{"formula": "EuZn2P2", "sg": "No. 164", "xc": "GGA-PBEsol", "E_form [eV atom⁻¹]": -0.8}
{"formula": "D024 ZrPd3", "sg": "No. 194", "xc": "revPBE", "E_form [eV atom⁻¹]": -0.8, "experiment": "formation enthalpy -337.6 kJ/mol (powder, direct synthesis calorimetry)"}
{"formula": "Lu5In3", "sg": "No. 193", "xc": "BEEF-vdW", "E_form [eV atom⁻¹]": -0.3}
{"formula": "alpha-quartz germanium oxide", "xc": "LDA", "E_form [eV atom⁻¹]": -1.9, "experiment": "formation enthalpy -550 kJ/mol (298 K, thermochemical tables)"}
{"formula": "spinel trisilicon tetranitride", "xc": "r²SCAN+D4", "E_form [eV atom⁻¹]": -1.2, "experiment": "formation enthalpy -776 kJ/mol (powder, oxide melt drop solution calorimetry)"}
{"formula": "zircon-type terbium orthovanadate", "xc": "BLYP", "E_form [eV atom⁻¹]": -3.2}
{"formula": "monticellite (calcium magnesium orthosilicate)", "xc": "revPBE", "E_form [eV atom⁻¹]": -2.8, "experiment": "formation enthalpy -540.6 kcal/mol, or -3.349 eV/atom (monticellite, 298 K)"}
{"formula": "rock-salt barium monoselenide", "sg": "No. 225", "xc": "BLYP", "E_form [eV atom⁻¹]": -2.2, "experiment": "formation enthalpy -89 kcal/mol, or -1.93 eV/atom (298.15 K)"}
{"formula": "A15 Nb3Sn", "sg": "Pm-3n", "xc": "r²SCAN, corrected for spin-orbit coupling", "E_form [eV atom⁻¹]": -0.2, "experiment": "NbSn0.3333 (alloy, Pm-3n): formation enthalpy -0.1678 eV/atom (298 K, Knudsen effusion mass spectrometry at high temperature)"}
{"formula": "Mn2ZnAs2", "sg": "No. 164", "xc": "AM05", "E_form [eV atom⁻¹]": 0.1}
{"formula": "iron thiophosphate", "sg": "No. 12", "xc": "HSEsol", "E_form [eV atom⁻¹]": -0.5}
{"formula": "CdI2-type magnesium diiodide", "sg": "No. 164", "xc": "PET-MAD (a learned potential that was trained on r²SCAN), at its own relaxed structure and not DFT's", "E_form [eV atom⁻¹]": -1.2, "experiment": "formation enthalpy -86 kcal/mol (298 K)"}
{"formula": "almandine (Fe3Al2Si3O12)", "xc": "r²SCAN+rVV10", "E_form [eV atom⁻¹]": -2.6, "experiment": "formation enthalpy -5263.6 kJ/mol (almandine, 298.15 K)"}
{"formula": "CsCl-type IrAl", "xc": "MS2", "E_form [eV atom⁻¹]": -0.9, "experiment": "formation enthalpy -185 kJ/mol (give or take 0.018, by direct synthesis calorimetry)"}
{"formula": "Ba2V2Te2O11", "sg": "P21/m", "xc": "revPBE", "E_form [eV atom⁻¹]": -2.1}
{"formula": "zircon-type scandium(III) phosphate", "xc": "revPBE", "E_form [eV atom⁻¹]": -2.7}
{"formula": "CsBi3Se5", "sg": "No. 62", "xc": "r²SCANh", "E_form [eV atom⁻¹]": -0.7}
{"formula": "α-niobium hemicarbide", "sg": "No. 62", "xc": "r²SCAN", "E_form [eV atom⁻¹]": -0.6, "experiment": "Nb2C (cph metal sublattice): formation enthalpy -195 kJ/mol (298 K)"}
{"formula": "orthorhombic palladium diselenide", "xc": "r²SCAN-L", "E_form [eV atom⁻¹]": -0.3}
{"formula": "ferroelectric lithium metatantalate", "sg": "No. 161", "xc": "vdW-DF-cx", "E_form [eV atom⁻¹]": -2.8, "experiment": "formation enthalpy -1419.2 kJ/mol (hexagonal, 298 K)"}
{"formula": "Heusler alloy Ru2TiGe", "xc": "vdW-DF2", "E_form [eV atom⁻¹]": -0.5}
{"formula": "alamosite (lead(II) metasilicate)", "xc": "BEEF-vdW", "E_form [eV atom⁻¹]": -2.2, "experiment": "formation enthalpy -273.83 kcal/mol (alamosite)"}
{"formula": "Ba4Ga4SnSe12", "sg": "No. 114", "xc": "HSE06", "E_form [eV atom⁻¹]": -1.3}
{"formula": "rhombohedral bismuth(III) iodide", "xc": "vdW-DF3-opt2", "E_form [eV atom⁻¹]": -0.4, "experiment": "formation enthalpy -150 kJ/mol (298 K)"}